Crystal & Symmetry & System & Functional & Average volume per atom [Å^3/atom] & lab value \\
\hline
triclinic ZrGe8Si15S48 & P1 & - & r2SCANh & 23.1 & - \\
tetragonal HgBeTe2 & I-42d & spin polarization neglected & HSEsol & 27.1 & - \\
6H hexagonal perovskite Ba3Fe2WO9 & - & - & r2SCAN & 13.5 & - \\
orthorhombic KNaTe & Pnma & - & HSE06 & 34.2 & volume 33.78 Å³/atom (diffraction) \\
tetragonal Ag16InGa8Al7Te32 & I-4 & - & r2SCAN+rVV10 & 30.4 & - \\
tetragonal MgZnSi2As4 & I-4 & - & HSEsol & 22.1 & - \\
hexagonal Sc2CS & P63/mmc & - & r2SCAN+rVV10 & 15.2 & - \\
orthorhombic LaAuS2 & Pbcm & - & r2SCAN & 23.1 & - \\
tetragonal GaSiO3 & I41/a & - & r2SCAN & 15.7 & - \\
ZnCoFe4O8 & R3m & - & r2SCAN & 10.5 & - \\
Sr11LaFe6Mo6O36 & P1 & - & r2SCAN+U & 12.4 & - \\
rhombohedral InSb2Te4 & R-3m & - & vdW-DF3-opt2 & 31.6 & - \\
rhombohedral Mg8Sc15CrO32 & R-3m & - & PBE0 & 11.8 & - \\
tetragonal CaCu4Al8 & I4/mmm & - & r2SCAN & 15.1 & - \\
rhombohedral LuFe2Co & R-3m & - & r2SCAN & 14.8 & - \\
orthorhombic Pd3Pt4 & Immm & - & r2SCAN & 15.1 & - \\
cubic ScRh2Sb & Fm-3m & - & r2SCAN & 16.5 & - \\
rhombohedral SrCaU2O8 & R-3m & - & PBE0 & 13.1 & - \\
hexagonal Mn5Si3 & P63/mcm & - & r2SCAN & 12.7 & volume 12.38 Å³/atom (diffraction) \\
tetragonal Cu4Ge & I4/m & - & r2SCAN & 12.1 & - \\
orthorhombic BaZn2O3 & Cmc21 & - & r2SCAN+rVV10 & 14.7 & - \\
tetragonal Sr2CaWO6 & - & - & r2SCAN & 13.8 & Sr2CaWO6 (P21/c): volume 13.84 Å³/atom (293 K, diffraction) \\
orthorhombic ZrSbSe & Immm & - & r2SCAN & 23.6 & - \\
orthorhombic Cu2InS3 & Fdd2 & - & r2SCAN & 19.8 & - \\
cubic Hf7Se & Fm-3m & - & r2SCAN & 21.2 & - \\
orthorhombic Mg3RhIn & Cmcm & - & r2SCAN & 19.5 & - \\
hexagonal SrCo2Al9 & P6/mmm & - & r2SCAN & 17.3 & - \\
orthorhombic EuInN & Cmcm & - & r2SCAN & 19.1 & - \\
orthorhombic LiPd2Cu5 & Pbam & - & r2SCAN & 12.4 & - \\
Ni14Pd2Si16B & P1 & no spin & r2SCAN & 12.2 & - \\
rhombohedral LaEuN2 & R-3m & - & r2SCAN+rVV10 & 17.2 & - \\
LiBa4Sb3O12 & Im-3m & - & r2SCAN+rVV10 & 13.9 & - \\